Computed values

HSE06+D3(BJ) gives an atomically thin sheet of monoclinic NbSn$_{2}$S$_{4}$Se$_{2}$ [C2/m] (3 layers) a theoretical bandgap energy of 0.0 eV. rVV10 predicts that monoclinic Hf$_{3}$VS$_{2}$Se$_{6}$ [Cm] has a net magnetization of 0.1 μ_B/atom. r²SCAN+D3(BJ) gives a neutral Se vacancy (site 3 of 5) in trigonal HfPt$_{4}$Se$_{10}$ [P$\bar{3}$m1] (45-atom cell, from the pure elements) a formation energy E$_{f}$ of 2.0 eV. HSE12s predicts that HfTaGaC [P-3m1] has a N(E) within ~0.2 eV of E$_{F}$ of 0.244 states/eV per atom. DFT-HSE06 gives a (110)-oriented tetragonal Ti$_{2}$TaMn surface [P4/mmm] (16.8 Å film) a N(E) within ~0.2 eV of E$_{F}$ of 0.625 states/eV per atom. DFT-r2SCAN gives a neutral native Ta interstitial in trigonal Ba$_{3}$Sc$_{2}$TaO$_{9}$ [P$\bar{3}$m1] (30-atom cell, from the pure elements) (remark: doubtful) a formation energy E$_{f}$ of 1.1 eV. r²SCAN+rVV10 gives the (110) surface of SrSn2Te3 [Pmc21] (12.1 Å film) a theoretical bandgap energy of 1.2 eV. r²SCAN+SOC gives a (001)-oriented tetragonal TaPd$_{2}$ surface [I4/mmm] (16.7 Å film) a N(E) within ~0.2 eV of E$_{F}$ of 0.549 states/eV per atom. HSE03 predicts that a (010)-oriented monoclinic TbH$_{2}$O$_{2}$Cl surface [P2$_{1}$/m] (5.4 Å film) (remark: not the ground state) has an E$_{vac}$ − E$_{CBM}$ of 2.3 eV. DFT-r2SCAN predicts that Ca3MgAg2 [P4/mmm] has a unit-cell edge length a of 3.684 Å, a c-axis lattice parameter of 12.01 Å, a density of 3.672 g/cm3, a mean nearest-neighbour distance of 3.230 Å and a shortest interatomic distance d$_{min}$ of 3.171 Å. WC gives the (010) surface of SrMg3SnN4 [Cm] (6.9 Å film) (remark: doubtful: it includes the strain energy of another functional's geometry) a surface energy per unit area of 1.6 J m-2. DFT-PBEsol gives Zr2CoGa3 [P63/mmc] (remark: without LO-TO splitting) a maximum zone-center phonon frequency (no LO-TO splitting) of 304 cm-1. DFT-HSE06 gives tetragonal Ta$_{8}$Pd [I4/mmm] a N(E) within ~0.4 eV of E$_{F}$ of 0.651 states/eV per atom. DFT-HSE06 gives a (10$\bar{1}$0)-oriented hexagonal Y$_{2}$Fe$_{3}$Al surface [P6$_{3}$/mmc] (4.5 Å film) (remark: doubtful: it includes the strain energy of another functional's geometry) a surface energy per unit area of 1.1 J m-2. OFR2 predicts that Hf at the Ti position (11-fold site) in trigonal Ti$_{2}$As [P31m] (1 in 18) has a N(E) within ~0.4 eV of E$_{F}$ of 0.964 states/eV per atom. r²SCAN+rVV10 predicts that the (10-10) surface of Pd3Ni3Ge2Si [P-62m] (16.1 Å film) has a theoretical bandgap energy of 0.0 eV. DFT-PBEsol predicts that cubic CaMn$_{7}$O$_{12}$ (remark: not the ground state) has a N(E) within ~0.4 eV of E$_{F}$ of 0.354 states/eV per atom, a spin polarization near the Fermi level of -0.87 % and a largest local magnetic moment (spin contribution) of 3.418 μB. BEEF-vdW gives Sn at the Ta position (site 2 of 2) in 4Hb-TaS$_{2}$ [P6$_{3}$/mmc] (1 in 12) a ΔE$_{sub}$ of 4.0 eV. DFT-r2SCAN gives magnesium on the indium site in Fr2AgInCl6 (francium silver indium chloride) [Fm-3m] (site fraction 1/4) (remark: doubtful: the moment doesn't fit the electron count, so bands are partly filled on this k-mesh) a theoretical largest E$_{g}$ near the Fermi energy of 1.935 eV and a theoretical energy gap between occupied and unoccupied states of 0.000 eV. r²SCAN+D3(BJ)-ATM predicts that a neutral Ti vacancy (next to 3 Mo, 8 Nb and 3 Ti) in monoclinic Ti$_{5}$Nb$_{5}$Mo$_{2}$ [C2/m] (36-atom cell) has a N(E) within ~0.4 eV of E$_{F}$ of 1.289 states/eV per atom. DFT-HSE06 predicts that trigonal BaRuTeO$_{6}$ [P312] has a largest local magnetic moment (spin contribution) of 1.330 μB. vdW-DF3-opt2 gives the (110) surface of CaY3Bi4 [P2/c] (11.2 Å film) (remark: doubtful: it includes the strain energy of another functional's geometry) a surface energy per unit area of 0.8 J m-2. HSE03 predicts that SmCu2Sn2 [P4/nmm] has a theoretical bandgap energy of 0.0 eV. DFT-r2SCAN predicts that Ir at the Ga position in rhombohedral InGaZnO$_{4}$ [R3m] (1 in 4) has a theoretical largest E$_{g}$ near the Fermi energy of 0.468 eV and a theoretical energy gap between occupied and unoccupied states of 0.332 eV. Experiment gives undoped InGaZnO4 (R-3m) a band gap of 3.27 eV (powder, optical gap). SevenNet-0+D3(BJ) (machine-learned potential) gives a neutral Al vacancy (site 1 of 7) in Al7P5As2 [Cm] (42-atom cell, from the pure elements) a formation energy E$_{f}$ of 3.1 eV. DFT (LDA) predicts that the neutral Li interstitial in rhombohedral K$_{2}$SrSnCl$_{6}$ [R3] (30-atom cell) has a cell spin magnetic moment of 1 μB and a largest local magnetic moment (spin contribution) of 0.238 μB. r²SCAN+rVV10 gives the (10-10) surface of δ-Pd2Al3 [P-3m1] (18.2 Å film) a surface energy per unit area of 2.2 J m-2. DFT-HSE06 gives Te at the Br position in monoclinic Ba$_{2}$CN$_{2}$Br$_{2}$ [C2/m] (1 in 8) a unit-cell edge length a of 10.33 Å, a cell parameter along the b axis of 4.693 Å, a c-axis lattice parameter of 7.932 Å, an average bond length at the dopant site (14 nearest neighbors) of 3.800 Å and a change in average atomic volume of 1.585 %. DFT-r2SCAN gives a neutral Al vacancy (next to 3 Al, 8 Cu and 1 Ga) in triclinic Cu$_{7}$GaAl$_{4}$ [P$\bar{1}$] (24-atom cell) (remark: doubtful) a N(E) within ~0.4 eV of E$_{F}$ of 0.234 states/eV per atom. rev-vdW-DF2 gives a (001)-oriented monoclinic Ba$_{4}$AgGe surface [C2/c] (6.2 Å film) an E$_{vac}$ − E$_{F}$ of 2.5 eV. DFT-PBEsol predicts that monoclinic Ti$_{3}$MoCo$_{2}$Si$_{2}$Ge [Pm] has an E$_{f}$ of -0.8 eV per atom. DFT-r2SCAN predicts that Ga at the Si position in Fe-langasite Ba$_{3}$Fe$_{3}$Si$_{2}$NbO$_{14}$ (1 in 4) (remark: not the ground state) has a cell spin magnetic moment of 29 μB and a largest local magnetic moment (spin contribution) of 3.858 μB.